DFT results

Al2SbAs in P-4m2 was studied in DFT-PBEsol, where its G_H equals 33.21 GPa, its polycrystalline Young's modulus (Hill) equals 84.48 GPa and its energy of mixing ΔE_mix (reference states: AlSb and AlAs, both in space group F-43m) equals 33.42 meV per atom.
Ba2RuSnO6 in Fm-3m was studied in MACE-MPA-0 (machine-learned potential), where its G_H equals 69.10 GPa, its polycrystalline Young's modulus (Hill) equals 176.0 GPa, its frequency of the highest optical mode at Γ in the computed cell equals 640.3 cm^-1, its Poisson's ratio (Voigt–Reuss–Hill average) equals 0.273, its v_L (polycrystal) equals 5.667 km/s and its polycrystalline shear wave velocity equals 3.165 km/s.
Within MACE-MPA-0 (machine-learned potential), Cs2Hg2S3Se3Y2 in Cm is found to have a G_H of 12.30 GPa, a polycrystalline Young's modulus (Hill) of 31.45 GPa, a frequency of the highest optical mode at Γ in the computed cell of 284.0 cm^-1, an energy of mixing ΔE_mix (reference states: CsYHgSe3 and CsYHgS3, both in space group Cmcm) of -0.592 meV per atom, a Poisson's ratio (Voigt–Reuss–Hill average) of 0.278 and a v_L (polycrystal) of 2.788 km/s.
PtPdSi2 in Pmn21 was studied in PET-OMAD-S (machine-learned potential), where its G_H equals 63.96 GPa and its polycrystalline Young's modulus (Hill) equals 170.8 GPa.
GeSi4C in Imm2 was studied in PET-OMat-S (machine-learned potential), where its G_H equals 64.61 GPa, its polycrystalline Young's modulus (Hill) equals 159.8 GPa, its Poisson's ratio (Voigt–Reuss–Hill average) equals 0.237, its Vickers hardness (empirical model) equals 9.757 GPa, its v_L (polycrystal) equals 7.710 km/s and its polycrystalline shear wave velocity equals 4.527 km/s.
ordered In0.8Ga0.2Sb in R3m was studied in DFT-PBE, where its G_H equals 20.18 GPa, its polycrystalline Young's modulus (Hill) equals 51.42 GPa, its elastic stiffness c11 equals 67.54 GPa, its elastic stiffness c12 equals 24.68 GPa, its elastic stiffness c13 equals 20.57 GPa and its elastic stiffness c33 equals 74.18 GPa.
Within PET-MAD-S 1.6 (machine-learned potential), the tungsten ruthenium oxide WRuO4 in Cmmm is found to have a G_H of 96.09 GPa and a polycrystalline Young's modulus (Hill) of 253.6 GPa.
Within MACE-MPA-0 (machine-learned potential), ordered Li2Se0.75S0.25 in Pm-3m is found to have a G_H of 27.59 GPa, a polycrystalline Young's modulus (Hill) of 65.04 GPa, a frequency of the highest optical mode at Γ in the computed cell of 421.2 cm^-1, an energy of mixing ΔE_mix (reference states: Li2S and Li2Se, both in space group Fm-3m) of 6.781 meV per atom, a Poisson's ratio (Voigt–Reuss–Hill average) of 0.178 and a v_L (polycrystal) of 5.278 km/s.
Within PET-MAD-S 1.6 (machine-learned potential), F6GeNaTl in F-43m is found to have a G_H of 16.39 GPa, a polycrystalline Young's modulus (Hill) of 42.54 GPa, an elastic stiffness c11 of 61.15 GPa, an elastic stiffness c12 of 22.05 GPa and an elastic stiffness c44 of 14.57 GPa.
CNNbTi in P3m1 was studied in PET-OMat-S (machine-learned potential), where its G_H equals 108.7 GPa, its polycrystalline Young's modulus (Hill) equals 284.9 GPa, its elastic stiffness c11 equals 444.8 GPa, its elastic stiffness c12 equals 153.1 GPa, its elastic stiffness c13 equals 106.2 GPa and its elastic stiffness c33 equals 648.6 GPa. Experiment gives CNNbTi (alloy, Fm-3m) a Young's modulus of 460 GPa (sound velocity).
intermetallic Ta3WMo2 in Amm2 was studied in EAM (force field), where its G_H equals 95.36 GPa, its polycrystalline Young's modulus (Hill) equals 252.0 GPa, its Poisson's ratio (Voigt–Reuss–Hill average) equals 0.321, its v_L (polycrystal) equals 4.879 km/s, its polycrystalline shear wave velocity equals 2.504 km/s and its Debye temperature Θ_D from the average sound velocity equals 326.6 K.
Within MACE-MPA-0+D3(BJ) (machine-learned potential), In2B2AsP3 in Pm is found to have a G_H of 24.62 GPa, a polycrystalline Young's modulus (Hill) of 66.75 GPa, a Poisson's ratio (Voigt–Reuss–Hill average) of 0.356 and a Vickers hardness (empirical model) of 3.717 GPa.